Calculations on SrNi2F6 (I-42m) with r2SCAN yield an energy relative to competing phases of 51 meV per atom.
With r2SCAN+rVV10, we obtain for KSnP (P6_3mc) a V/N of 29 Å³/atom.
Calculations on quadruple perovskite Cs4Bi2MnCl12 with r2SCAN+rVV10 yield a maximum local moment m_max of 4.38 μ_B, a magnetization of 0.00 T and a magnetic energy difference ΔE = E_other − E_FM (lowest-energy other order) of -1 meV per magnetic atom.
With r2SCAN, we obtain for CsYTe2 (R-3m) a volumetric mass density of 4.98 g/cm³, an energy relative to competing phases of -80 meV per atom and a crystal binding energy relative to isolated atoms of 4.00 eV atom⁻¹.
Calculations on BiPd3O6 (Cmmm) with r2SCAN+rVV10 yield a shear modulus of elasticity of 58 GPa and a modulus of elasticity of 158 GPa.
Calculations on BaCd2Sb2 (I4/mmm) with r2SCAN+rVV10 yield a volumetric mass density of 6.59 g/cm³, an energy relative to competing phases of 47 meV per atom, a crystal binding energy relative to isolated atoms of 2.73 eV atom⁻¹ and a density of states at the Fermi energy of 0.03 per eV per atom.
Calculations on KNa3Mg4F12 (Im-3) with r2SCAN yield a formation energy of -3.5 eV atom⁻¹.
With r2SCAN+U, we obtain for CaVO3 (P4mm) a magnetic moment of 0.0 μB per atom.
With PBE, we obtain for LuTaC2 (R-3m) a formation energy of -0.6 eV atom⁻¹.
Calculations on CdMn3O4 (Pm-3m) with r2SCAN+U yield a maximum local moment m_max of 4.30 μ_B, a magnetization of 0.00 T and a magnetic energy difference ΔE = E_other − E_FM (lowest-energy other order) of -45 meV per magnetic atom.
With r2SCAN+U, we obtain for GdFeTiO5 (Pbam) a magnetic moment of 0.0 μB per atom.
Calculations on Ba2Al4GeSi3 (P4mm) with r2SCAN yield a B_0 of 51 GPa.
Calculations on ordered Rb1.5K0.5Se (P2_1/m) with r2SCAN+rVV10 yield a magnetic moment of 0.0 μB per atom.
With r2SCAN+D4, we obtain for Bi6O13 (Imm2) a volumetric mass density of 7.73 g/cm³ and an energy relative to competing phases of 156 meV per atom.
With r2SCAN+rVV10, we obtain for ordered Na0.5Li1.5S (P2_1/m) a magnetic moment of 0.0 μB per atom.
With PBE, we obtain for BaSrCr2Se4 (Pmmn) a volumetric mass density of 4.88 g/cm³, an energy relative to competing phases of 99 meV per atom and a crystal binding energy relative to isolated atoms of 3.94 eV atom⁻¹.
Calculations on BaLa2ThO6 (P-3m1) with r2SCAN yield a volumetric mass density of 7.30 g/cm³, an energy relative to competing phases of 14 meV per atom and a crystal binding energy relative to isolated atoms of 6.94 eV atom⁻¹.
With r2SCAN, we obtain for AgMgVO4 (R-3) a B_0 of 90 GPa.
Calculations on LiFe2Cr3O8 (R-3m) with r2SCAN yield a frozen-geometry energy gain of ferromagnetic over antiparallel order of -227.0 meV per magnetic atom, a shift in FM stabilisation energy relative to antiparallel order for each 1% of volume expansion of 5.69 meV per magnetic atom, a volume change on going from antiparallel to parallel spin order of 1.64 % and a moment magnitude with parallel spin alignment relative to that with antiparallel alignment of 1.05.
With rev-vdW-DF2, we obtain for 3R-WS2 (R3m) a V/N of 18 Å³/atom. Experiment gives it a volume of 17.74 Å³/atom (diffraction).
Calculations on γ-GeSe with HSE06 yield a computed bandgap energy of 0.2 eV. In experiments on GeSe (P63mc), the optical gap is 0.5 eV (nanostructure, doped, 295 K, synchrotron FTIR absorbance).
With r2SCAN, we obtain for FeCo2Ge2 (P-6m2) a V/N of 13 Å³/atom.
Calculations on VOF3 (Imm2) with HSE06+D3 yield a computed bandgap energy of 5.2 eV.
With an optimally tuned hybrid (PBE-based), we obtain for BaAlH5 (Pna2_1) a tuned short-range exact-exchange admixture of 39.2 % and a spread of the Wannier function used for tuning of 3.42 Å².